Computed values

AM05 gives MnPtAgGe in F-43m (on the lattice of MnCoAgGe) a density of electronic states g(E) within roughly 0.2 eV on either side of the Fermi level of 0.378 states/eV per atom, an average band velocity magnitude at E<sub>F</sub> of 5.226 10⁵ m/s, a near-E<sub>F</sub> spin polarization of 16.66 % and a largest local spin magnetic moment μ<sub>spin</sub> of 3.501 Bohr magnetons.
DFT-LDA gives InNaO in P4/mmm a density of electronic states g(E) within roughly 0.2 eV on either side of the Fermi level of 0.219 states/eV per atom and an average band velocity magnitude at E<sub>F</sub> of 5.179 10⁵ m/s.
r2SCAN meta-GGA gives YNi<sub>2</sub>Si<sub>2</sub> in I4/mmm (uniaxial strain ∥ [001]: -1%) a density of electronic states g(E) within roughly 0.2 eV on either side of the Fermi level of 0.555 states/eV per atom.
DFT (PBE) gives Mg<sub>2</sub>PtPd in Fm-3m (+1% axial strain along [111] at fixed cross-section) a density of electronic states g(E) within roughly 0.2 eV on either side of the Fermi level of 0.373 states/eV per atom, an average band velocity magnitude at E<sub>F</sub> of 7.625 10⁵ m/s, an energy difference ΔE with respect to the unstrained lattice of 0.983 meV per atom and a tension-positive uniaxial stress of 1.928 GPa.
DFT (PBE) predicts that MoGe in P2<sub>1</sub>3 (+2% (001) biaxial strain) has a density of electronic states g(E) within roughly 0.2 eV on either side of the Fermi level of 0.791 states/eV per atom, an energy difference ΔE with respect to the unstrained lattice of 14.22 meV per atom and an average in-plane normal stress (+ tensile, − compressive) of 6.943 GPa.
DFT (PBE) predicts that NaMoO<sub>2</sub> in R-3m has a density of electronic states g(E) within roughly 0.2 eV on either side of the Fermi level of 0.289 states/eV per atom and an average band velocity magnitude at E<sub>F</sub> of 6.200 10⁵ m/s.
RPBE gives MgAg2Cd in Fm-3m a density of electronic states g(E) within roughly 0.2 eV on either side of the Fermi level of 0.280 states/eV per atom and an average band velocity magnitude at E<sub>F</sub> of 13.41 10⁵ m/s.
revPBE predicts that gold (Au) in Fm-3m has a density of electronic states g(E) within roughly 0.2 eV on either side of the Fermi level of 0.295 states/eV per atom, an average band velocity magnitude at E<sub>F</sub> of 13.21 10⁵ m/s, an isotropic shear modulus μ (Hill approximation) of 16.59 GPa, a VRH Young's modulus of 47.68 GPa, an elastic stiffness c11 of 139.6 GPa and an elastic stiffness c12 of 119.6 GPa. As measured, Au (Fm-3m) has a shear modulus of 27 GPa (polycrystal, pure, annealed), a Young's modulus of 78 GPa (isotropic), a C11 of 186 GPa (single crystal, 298 K, adiabatic) and a C12 of 162.98 GPa (single crystal, 296.5 K).
DFT (PBE) gives Ag2CuSn in P21/m (+1% biaxial strain in the (001) plane) a density of electronic states g(E) within roughly 0.2 eV on either side of the Fermi level of 0.250 states/eV per atom.
r2SCAN meta-GGA predicts that LaYV<sub>2</sub>O<sub>6</sub> in P-3m1 (ISPIN = 1) has a density of electronic states g(E) within roughly 0.2 eV on either side of the Fermi level of 1.198 states/eV per atom.
DFT (PBE) predicts that ScNbNi<sub>2</sub> in Pm (uniaxial strain ∥ [001]: +3%) has a density of electronic states g(E) within roughly 0.2 eV on either side of the Fermi level of 0.797 states/eV per atom, an average band velocity magnitude at E<sub>F</sub> of 1.979 10⁵ m/s, an energy difference ΔE with respect to the unstrained lattice of 2.191 meV per atom and a tension-positive uniaxial stress of 1.894 GPa.
r2SCAN meta-GGA gives face-centered cubic aluminium (+2% axial strain along [111] at fixed cross-section) a density of electronic states g(E) within roughly 0.2 eV on either side of the Fermi level of 0.370 states/eV per atom and an average band velocity magnitude at E<sub>F</sub> of 15.62 10⁵ m/s.
DFT (PBEsol) gives TaGe in P6<sub>3</sub>/mmc a density of electronic states g(E) within roughly 0.2 eV on either side of the Fermi level of 0.808 states/eV per atom and an average band velocity magnitude at E<sub>F</sub> of 4.230 10⁵ m/s.
LDA (VWN) gives rocksalt lanthanum monoantimonide in Fm-3m a density of electronic states g(E) within roughly 0.2 eV on either side of the Fermi level of 0.138 states/eV per atom.
r2SCAN meta-GGA predicts that NiAs-type CrSb in P63/mmc (+2% uniaxial strain along [11-20]) has a density of electronic states g(E) within roughly 0.2 eV on either side of the Fermi level of 0.418 states/eV per atom, an average band velocity magnitude at E<sub>F</sub> of 5.075 10⁵ m/s, a near-E<sub>F</sub> spin polarization of 70.42 % and a largest local spin magnetic moment μ<sub>spin</sub> of 3.351 Bohr magnetons. In experiments on unstrained CrSb (NiAs type, P63/mmc), the ordered moment is 2.8 μB (for Cr, neutron diffraction).
PW91 gives NaMoO<sub>3</sub> in R-3c a density of electronic states g(E) within roughly 0.2 eV on either side of the Fermi level of 0.218 states/eV per atom.
r2SCAN+D3(BJ) gives AuAgGa2 in Fm-3m (at 12 GPa) a density of electronic states g(E) within roughly 0.2 eV on either side of the Fermi level of 0.352 states/eV per atom and an average band velocity magnitude at E<sub>F</sub> of 10.98 10⁵ m/s.
r2SCAN meta-GGA predicts that InBN2 in P-6m2 has a density of electronic states g(E) within roughly 0.2 eV on either side of the Fermi level of 0.121 states/eV per atom.
r2SCAN meta-GGA gives TiZrSi<sub>4</sub> in Amm2 (lattice parameters set to TiVSi<sub>4</sub> values) a density of electronic states g(E) within roughly 0.2 eV on either side of the Fermi level of 0.189 states/eV per atom.
DFT-LDA predicts that Mn<sub>3</sub>Ge in Pm-3m has a density of electronic states g(E) within roughly 0.2 eV on either side of the Fermi level of 1.158 states/eV per atom, an average band velocity magnitude at E<sub>F</sub> of 1.896 10⁵ m/s, a near-E<sub>F</sub> spin polarization of 66.32 % and a largest local spin magnetic moment μ<sub>spin</sub> of 1.562 Bohr magnetons. In the lab, Mn3Ge (P63/mmc) shows an ordered moment of 2.5 μB (for Mn, roughly, at 100 K, by neutron diffraction, on a powder).
BLYP predicts that Ag<sub>2</sub>PdSn in Pm has a density of electronic states g(E) within roughly 0.2 eV on either side of the Fermi level of 0.399 states/eV per atom.
r2SCAN meta-GGA predicts that AgCu2Pb in F-43m (on the lattice of AgCu2Sn) has a density of electronic states g(E) within roughly 0.2 eV on either side of the Fermi level of 0.201 states/eV per atom and an average band velocity magnitude at E<sub>F</sub> of 12.28 10⁵ m/s.
DFT (PBE) gives MoP in P63/mmc a density of electronic states g(E) within roughly 0.2 eV on either side of the Fermi level of 0.428 states/eV per atom and an average band velocity magnitude at E<sub>F</sub> of 6.002 10⁵ m/s.
DFT (PBE) gives magnesium silicon arsenide (MgSiAs<sub>2</sub>) in R-3m (+3% (0001) biaxial strain) a density of electronic states g(E) within roughly 0.2 eV on either side of the Fermi level of 0.533 states/eV per atom, an average band velocity magnitude at E<sub>F</sub> of 5.500 10⁵ m/s and an average in-plane normal stress (+ tensile, − compressive) of 3.612 GPa.
DFT-LDA gives W<sub>2</sub>SnS<sub>6</sub> in P3m1 (+4.5% [1-100]/[11-20] shear strain) a density of electronic states g(E) within roughly 0.2 eV on either side of the Fermi level of 0.150 states/eV per atom, an energy difference ΔE with respect to the unstrained lattice of 8.090 meV per atom and a shear stress τ of 3.174 GPa.
DFT-LDA gives PdAuSn8 in C222 (remark: doubtful) a density of electronic states g(E) within roughly 0.2 eV on either side of the Fermi level of 0.422 states/eV per atom.
DFT (PBEsol) gives Mg4Ni3 in C2/m (-4.5% biaxial strain in the (001) plane, other dimensions held) a density of electronic states g(E) within roughly 0.2 eV on either side of the Fermi level of 0.572 states/eV per atom, an energy difference ΔE with respect to the unstrained lattice of 35.10 meV per atom and an average in-plane normal stress (+ tensile, − compressive) of -8.579 GPa.
rSCAN predicts that LaTiO2S in P4/mmm has a density of electronic states g(E) within roughly 0.2 eV on either side of the Fermi level of 0.377 states/eV per atom.
TPSS predicts that TiPdSi<sub>2</sub> in P2<sub>1</sub>/m has a density of electronic states g(E) within roughly 0.2 eV on either side of the Fermi level of 0.327 states/eV per atom.
DFT (PBEsol) gives Ti2WGe6 in C222 (+3% biaxial strain in the (001) plane) a density of electronic states g(E) within roughly 0.2 eV on either side of the Fermi level of 0.329 states/eV per atom, an energy difference ΔE with respect to the unstrained lattice of 25.05 meV per atom and an average in-plane normal stress (+ tensile, − compressive) of 8.279 GPa.
DFT (PBEsol) predicts that CaLu<sub>2</sub>ZrCu<sub>4</sub> in R-3m (uniaxial strain ∥ [0001]: -0.75%) has a density of electronic states g(E) within roughly 0.2 eV on either side of the Fermi level of 0.770 states/eV per atom.
DFT-LDA predicts that Co2RuSi in Fm-3m (on the lattice of Co2FeSi) has a density of electronic states g(E) within roughly 0.2 eV on either side of the Fermi level of 1.596 states/eV per atom, an average band velocity magnitude at E<sub>F</sub> of 1.669 10⁵ m/s, a near-E<sub>F</sub> spin polarization of -57.64 % and a largest local spin magnetic moment μ<sub>spin</sub> of 1.024 Bohr magnetons.